Computed values

SnPbSe2, two-dimensional crystal / rVV10 (remark: doubtful) / ionisation energy 5.66 eV
trigonal Zr6CN2 (P-31m, #162) / DFT-r2SCAN / electronic density of states near the Fermi level (within about 0.4 eV) 0.744 states/eV per atom
orthorhombic AgLaO3 (Ama2, #40) / DFT-HSE06 / calculated E_g 2.63 eV
monoclinic U2SbAsSe2 (P21/m, #11), superlattice period 2 + 2 / DFT-PBEsol / total magnetic moment per atom 0.81 μB/atom
Pd2NiPtSi2 (Pmm2), 3 + 3 superlattice / DFT-r2SCAN / electronic density of states near the Fermi level (within about 0.4 eV) 0.200 states/eV per atom
MnP-type PdGe / DFT-HSE06 / calculated E_g 0.00 eV
monoclinic Ta2LuYS8 (P2/m, #10), superlattice period 1 + 1 / r2SCAN+D3(BJ) / volume 22.6 Å³/atom
α-Ti / r2SCAN+rVV10 / electronic density of states near the Fermi level (within about 0.4 eV) 1.121 states/eV per atom
Cu6InSn (P4/nmm), 2 + 2 superlattice / PET-OMAD-S (machine-learned potential) / polycrystalline shear modulus in the Voigt-Reuss-Hill approximation 28.25 GPa / Hill-averaged Young's modulus 78.44 GPa / Poisson's ratio (Hill) 0.388
tetragonal GaRhCoMo (P4/mmm, #123), superlattice period 2 + 2 / DFT-r2SCAN / total magnetic moment per atom 0.29 μB/atom
rhombohedral In2CuNi5 (R-3m, #166) / DFT-PBEsol / volume 12.6 Å³/atom
tetragonal RhCoCr6 (P-4m2, #115), superlattice period 2 + 2 / DFT-r2SCAN (remark: doubtful) / total magnetic moment per atom 0.50 μB/atom
tetragonal Zn2PbBaSb2F2 (P4mm, #99), superlattice period 1 + 1 / PET-MAD-S 1.6 (machine-learned potential) / E_f -1.50 eV per atom
cubic BaKP (F-43m, #216) / DFT-PBEsol / E_f -0.69 eV per atom
hexagonal GaAlHgAgO4 (P-6m2, #187), superlattice period 2 + 2 / rMGGAC / electronic density of states near the Fermi level (within about 0.4 eV) 0.277 states/eV per atom
TaTiCo2 (Pmmm), 3 + 3 superlattice / DFT-PBEsol (remark: doubtful) / total magnetic moment per atom 0.23 μB/atom
cubic RuTe2 / BEEF-vdW / calculated E_g 0.20 eV; vs experiment: band gap = 0.39 eV (single crystal, optical absorption)
SnAt2, two-dimensional crystal, double layer, interlayer rotation 180°, At at the Sn top site / MGGAC / ionisation energy 5.61 eV
trigonal Al2InNP2 (P3m1, #156) / PET-MAD-S 1.6 (machine-learned potential) / Debye temperature derived from elastic moduli 458.0 K
tetragonal Cu2AuNiPt2Fe2 (P-4m2, #115), superlattice period 1 + 1 / MS1 / total magnetic moment per atom 0.98 μB/atom
CoNi3S4 (P-43m) / rVV10 / calculated E_g 0.00 eV
monoclinic Y2SrSe2S2 (P2, #3), superlattice period 2 + 2 / vdW-DF3-opt2 / calculated E_g 1.31 eV
cubic Zr4C (Pm-3m, #221) / HSE03 / calculated E_g 0.00 eV
hexagonal Ni2C (P63/mmc, #194) / DFT-r2SCAN / E_f 0.24 eV per atom
orthorhombic Ir2Ti2ZrHf (Pmma, #51), superlattice period 2 + 2 / PET-OMat-S (machine-learned potential) / polycrystalline shear modulus in the Voigt-Reuss-Hill approximation 74.18 GPa / Hill-averaged Young's modulus 194.5 GPa / Poisson's ratio (Hill) 0.311 / polycrystalline longitudinal elastic wave velocity v_l 4.777 km s⁻¹ / transverse sound velocity v_t of the polycrystalline aggregate 2.502 km s⁻¹ / Debye temperature derived from elastic moduli 320.8 K
ScSF (P4/nmm) / HISS+SOC / average electron effective mass 0.43 m_0
monoclinic AuCuS2F2 (P2/m, #10), superlattice period 1 + 1 / SCAN+rVV10 (remark: doubtful: it includes the strain energy of another functional's geometry) / E_f -0.64 eV per atom
monoclinic Ga2PSb (C2/m, #12) / DFT-PBEsol / mean P–neighbor distance (6 nearest neighbors) 2.523 angstrom
trigonal K6OS2 (P-3m1, #164) / DFT-r2SCAN / density 2.182 g/cm^3 / average distance from each atom to its closest neighbor 2.710 angstrom / a-axis length 7.247 angstrom / lattice constant c 5.266 angstrom / mean S–neighbor distance (12 nearest neighbors) 3.450 angstrom
CrSCl, sheet, two layers, parallel, Cl over Cr / r2SCAN+rVV10 / largest local magnetic moment (spin contribution) 2.919 Bohr magnetons / binding energy per unit area between the two layers 0.234 J m⁻²
tetragonal CuUP2 (P4/nmm, #129) / DFT-HSE06 / electronic density of states near the Fermi level (within about 0.4 eV) 0.337 states/eV per atom / spin polarisation near the Fermi level 41.00 % / largest local magnetic moment (spin contribution) 1.889 Bohr magnetons
tetragonal RhZr2 (I4/mmm, #139) / PBEsol+SOC / electronic density of states near the Fermi level (within about 0.4 eV) 0.846 states/eV per atom